First-principles data

Formula, Symmetry, System, Functional, Remark, Ionization potential [eV], measured
NaGeP, "P63mc, No. 186", "(11-20) face, d_slab = 5.4 Å", HISS, -, 4.4, -
In2NAs, "Pmc21, No. 26", "(110) face, d_slab = 16.9 Å", DFT-PBEsol, -, 4.9, -
ScNb2O6, P21/c, "(001) surface, 11.3 Å film", MS-B86bl, -, 4.7, -
bismuth selenide bromide, -, "neutral Se vacancy (VSe) in a sheet, supercell of 36 atoms", hybrid DFT (HSE06), doubtful, 6.2, -
Ga3N2P, "Imm2, No. 44", "(100) face, d_slab = 8.5 Å", hybrid DFT (HSE06), -, 6.0, -
Cd4S3Se, C2/m, "(010) surface, 7.7 Å film", DFT (r2SCAN), -, 5.3, -
Mg2ZnO3, -, "(001)-oriented slab, approximately 13 Å thick, {100} in cubic notation, with cadmium replacing the outermost zinc", DFT (r2SCAN), -, 3.1, -
Ba2AuP, "R-3m, No. 166", "(11-20) face, d_slab = 18.5 Å", r²SCAN+D3(BJ), -, 3.3, -
MnTeMoO6, -, "Cl substitutional on O (ClO) (3-fold site) in a sheet, 1 of 24 replaced", HSE03, not the ground state; doubtful, 6.1, -
BiSbSe2Te, R3m, "sheet, 2 layers", r²SCAN+D3(BJ), -, 5.6, -
MgCdS2, Pna21, "(100) surface, 3.5 Å film", MS-PBEl, -, 6.1, -
MgSb2F8, -, "neutral F vacancy (VF) (site 1 of 3) in a sheet, supercell of 33 atoms", r²SCAN+D3(BJ)-ATM, doubtful, 4.5, -
Na3NbSe4, "I-43m, No. 217", "(001) face, d_slab = 7.4 Å", DFT-PBEsol, -, 6.0, -
Ca3TaN3, "Cmcm, No. 63", "(001) face, d_slab = 5.1 Å", HISS, -, 3.5, -
Mg2CdTe3, "Cc, No. 9", "(010) face, d_slab = 20.5 Å", DFT-PBEsol, -, 5.7, -
carborundum, -, ultrathin sheet, SCAN, -, 5.2, -
α-cristobalite silicon(IV) oxide, -, "(101) face, d_slab = 8.2 Å", r²SCAN+D4, -, 9.0, SiO2 (amorphous): ionisation energy = 9.4 eV
FrPbBi, "Imm2, No. 44", "(010) face, d_slab = 10.8 Å", DFT-PBEsol, -, 3.4, -
CdMn2Br6, "P-31m, No. 162", "ultrathin sheet, 2 ML", LAK, -, 6.7, -
SbSeO, C2, "sheet, 1 layer", HSE06+D3(BJ), -, 5.4, -
Zn3SeTe2, "Cc, No. 9", "(010) face, d_slab = 12.6 Å", hybrid DFT (HSE06), -, 5.8, -
strontium trisulfide, -, "(100)-oriented slab, approximately 13 Å thick, with Te on the outermost S sites", DFT (r2SCAN), -, 5.3, -
germanium(IV) oxide, "C2/m, No. 12", "(001) face, d_slab = 10.5 Å", DFT (LDA), -, 8.6, -
RbIrTe2, R-3m, "(11-20) surface, 10.3 Å film", DFT-PBEsol, -, 3.4, -
rutile TiO2, P42/mnm, "(001) surface, 7.4 Å film", hybrid DFT (HSE06), -, 6.6, "ionisation energy = 7.57 eV (single crystal, (001) face, UPS work function plus XPS valence-band edge)"
Ag2CdSiSSe3, "Cm, No. 8", "(010) face, d_slab = 4.1 Å", HISS, -, 6.3, -
SnGeSSe3, "P21/m, No. 11", "ultrathin sheet, 1L nanosheet", r²SCAN+D3(BJ), -, 6.2, -
ordered YAs0.2Sb0.8, "I4/mmm, No. 139", "(100) face, d_slab = 4.3 Å", HSE12, -, 4.7, -
MgBe2P2, "P-3m1, No. 164", "(11-20) face, d_slab = 7.3 Å", WC, -, 5.2, -
K2HgTe2, "C2/m, No. 12", "(010) face, d_slab = 7.0 Å", r²SCAN+D3(BJ)-ATM, -, 5.0, -
CsPdBr3, "C2/c, No. 15", "(110) face, d_slab = 19.0 Å", hybrid DFT (HSE06), -, 6.1, -
PbZnSeTe, -, sheet, DFT-PBEsol, doubtful, 5.6, -